Task: estimate the DFT-PBE result for a neutral O vacancy defect (site 1 of 4) in Ge3O8Zr in Pmmm, #47 (36-atom cell).
Answer: computed widest gap near the Fermi level 1.166 eV and computed gap between filled and empty levels 1.166 eV

Q: What does PW91 give for a sheet of BiScInSbTe6?
A: The electron affinity is 4.99 eV.

Task: estimate the HSE06@PBE result for the (10-10) facet of wurtzite CdTe (8.1 Å film).
Answer: ionization energy 5.77 eV
Experimentally, CdTe (F-43m) has an ionisation energy of 5.8 eV.

Q: What does PBE+D3(BJ) give for Bi incorporated on the S sublattice in SSe3Sn2 in P3m1, #156 (1 in 4) (remark: doubtful)?
A: The substitution energy is 1.33 eV.

Task: estimate the DFT-PBE result for a neutral Sb-on-As antisite defect in AsIn2Sb in P3m1, #156 (36-atom cell).
Answer: mean outward shift of the defect site's first shell of neighbours 0.132 Å and largest shift of a host atom 0.143 Å

Task: estimate the DFT (LDA) result for a neutral K vacancy in K2PdCl4 in P4/mmm (under +0.75% of biaxial strain in the (001) plane, 28-atom cell).
Answer: net spin moment of the cell 0.982 μB and largest spin moment on one atom 0.128 μB

Q: What does DFT (LDA) give for Al3As3In2P2 in R3m, #160?
A: The electron effective mass is 0.35 electron masses.

Task: estimate the MACE-MPA-0 (machine-learned potential) result for a neutral Cu interstitial in ScIn4AlN6 in Cm (36-atom cell, from the pure elements).
Answer: formation energy 2.89 eV

Q: What does DFT (LDA) give for a neutral O vacancy defect (site 3 of 4) in IrO8Ru2Ti in Cmm2, #35 (24-atom cell)?
A: The density of states within about 0.4 eV of the Fermi level is 0.577 states/eV per atom.

Task: estimate the DFT (LDA) result for LaB6 in Pm-3m.
Answer: computed band gap 0.00 eV

Q: What does DFT (LDA) give for the (110) facet of Ag2CdMg in Fm-3m, #225 (4.7 Å film) (remark: doubtful)?
A: The density of states within about 0.2 eV of the Fermi level is 0.459 states/eV per atom.

Q: What does DFT-r2SCAN give for a neutral Ga-on-Al antisite in GaAlNAs in P3m1 (36-atom cell, from the pure elements)?
A: The formation energy is 0.74 eV.

Q: What does DFT-PBE give for N incorporated on the O sublattice (site 3 of 6) in MgO3Zn2 in P3m1, #156 (16.7% N)?
A: The net spin moment of the cell is 0.952 μB.

Task: estimate the PET-OMat-S (machine-learned potential) result for a neutral P-on-Mn antisite defect in MnNiP in P-62m, #189 (27-atom cell, from the pure elements).
Answer: formation energy 2.45 eV

Task: estimate the TPSS result for a thin (100)-oriented layer of O2Zr (about 10 Å thick, with S for the outermost O).
Answer: computed band gap 1.53 eV

Task: estimate the PBE+D3 result for the (11-20) facet of CdMgTe2 in R3m, #160 (7.0 Å film).
Answer: electron affinity 3.64 eV

Q: What does PBE+D3 give for a (11-20) film of GaP (about 8 Å thick, with Sb for the outermost P)?
A: The ionization energy is 4.82 eV.

Q: What does PW91 give for bcc Ta?
A: The density of states within about 0.2 eV of the Fermi level is 1.365 states/eV per atom and the mean Fermi velocity is 5.860 10⁵ m/s.

Task: estimate the DFT-PBE result for a nanosheet of Nb2O5 in P2_1/m, #11 (2 layers) (remark: doubtful).
Answer: hole mass (harmonic mean over directions) 4.304 m_e

Q: What does DFT-r2SCAN give for F6KNaNi in F-43m, #216?
A: The volume is 13.1 Å³ per atom.

Task: estimate the PW91 result for BaCa2NSb in P4/mmm (remark: doubtful: it includes the strain energy of another functional's geometry).
Answer: formation energy -0.93 eV per atom

Task: estimate the DFT-r2SCAN result for Hg4S4Se3TeZn4 in P3m1, #156 (remark: doubtful: it includes the strain energy of another functional's geometry).
Answer: energy of mixing from ZnHgSSe and ZnHgSTe in the P3m1 structure 1.482 meV/atom

Q: What does HSE06@PBE give for the (110) facet of InP (16.9 Å film)?
A: The electron affinity is 4.08 eV.
Experiment gives it an electron affinity of 4.38 eV (single crystal, (110) face, photoelectric threshold minus gap).

Q: What does DFT-PBE give for the (010) facet of orthorhombic Br3CsPb (6.8 Å film)?
A: The ionization energy is 5.88 eV.
In experiments on Br3CsPb (orthorhombic perovskite, Pnma), the ionisation energy is 6.53 eV (film, UPS with fitted band onset).

Task: estimate the DFT-PBEsol result for Fe incorporated on the W sublattice in C5Mo2Ta2W in P3m1, #156 (1 in 4).
Answer: density of states within about 0.4 eV of the Fermi level 0.381 states/eV per atom

Q: What does MACE-MPA-0 (machine-learned potential) give for a neutral Cu-on-Si antisite defect in Cu2Si2Th in I4/mmm, #139 (25-atom cell, from the pure elements)?
A: The formation energy is 0.92 eV.

Q: What does PBEsol+D3 give for SnO in Pmn21 (remark: doubtful: it relaxed to a cell whose proportions differ from the given one's by over 8%)?
A: The computed band gap is 1.04 eV.
In the lab, SnO (P4/nmm) shows a band gap of 0.7 eV.

Q: What does DFT-PBEsol give for the (001) facet of GaS8V4 in F-43m, #216 (4.9 Å film)?
A: The electron affinity is 5.06 eV.

Q: What does MACE-MPA-0 (machine-learned potential) give for vanadium incorporated on the Ti sublattice in HfSi2Ti in Pmc2_1, #26 (1 in 8)?
A: The substitution energy is 0.88 eV.

Task: estimate the DFT-PBEsol result for Hf2Si in I4/mcm, #140 (remark: doubtful: it includes the strain energy of another functional's geometry).
Answer: formation energy -0.79 eV per atom
In the lab, it shows a formation enthalpy of -188.3 kJ/mol.

Task: estimate the PET-OMat-S (machine-learned potential) result for AlNi2Sb in Pmm2, #25.
Answer: formation energy -0.20 eV per atom

Q: What does DFT-PBE give for the (001) surface of RhSn in P213 (10.3 Å film)?
A: The work function is 4.38 eV.